Calculated properties

PET-OMAD-S (machine-learned potential) run on ScLa2Y (space group P4/mmm, no. 123) (remark: doubtful: it relaxed to a cell whose proportions differ from the given one's by over 8%; without LO-TO splitting) finished: highest zone-center phonon = 128 cm-1
r²SCAN run on Na2Hf2O5 (space group C2/m, no. 12), ε_[100] = -0.75%, uniaxial (remark: without LO-TO splitting) finished: highest zone-center phonon = 818 cm-1
CHGNet 0.3.0 (machine-learned potential) run on B5PAsSb3 (space group R3m, no. 160) (remark: without LO-TO splitting) finished: highest zone-center phonon = 806 cm-1
GGA-PBEsol run on MgS (space group R3m, no. 160), lattice fixed to that of MgSe (remark: without LO-TO splitting) finished: highest zone-center phonon = 314 cm-1 [expt.: unstrained MgS (Fm-3m): highest zone-centre phonon 240 cm⁻¹ (infrared spectroscopy)]
GGA-PBEsol run on CsRbAuF6 (space group Cm), +3% biaxial strain in the (010) plane, other dimensions held (remark: without LO-TO splitting) finished: highest zone-center phonon = 566 cm-1
SevenNet-0 (machine-learned potential) run on NaNO3 (space group R32, no. 155) (remark: without LO-TO splitting) finished: highest zone-center phonon = 1335 cm-1 [expt.: NaNO3 (R-3c): highest zone-centre phonon 1384 cm⁻¹ (powder, film, micro-Raman)]
PET-MAD-S 1.6 (machine-learned potential) run on ordered Mg0.8Zn0.2O (space group C2/m, no. 12) (remark: without LO-TO splitting) finished: highest zone-center phonon = 591 cm-1
GGA-PBEsol run on MgCd2Se3 (space group P-3m1) (remark: without LO-TO splitting) finished: highest zone-center phonon = 261 cm-1
HSE run on TiRu5 (space group Cmmm, no. 65) (remark: without LO-TO splitting) finished: highest zone-center phonon = 257 cm-1
GGA-PBEsol run on BaCu4As2 (space group Cmmm, no. 65), -1.2% (100) biaxial strain (remark: without LO-TO splitting) finished: highest zone-center phonon = 259 cm-1
r²SCAN run on Ir2CdGa (space group P4/mmm) (remark: without LO-TO splitting) finished: highest zone-center phonon = 227 cm-1
GGA-PBEsol run on PdAuIn2 (space group P4/mmm) (remark: without LO-TO splitting) finished: highest zone-center phonon = 156 cm-1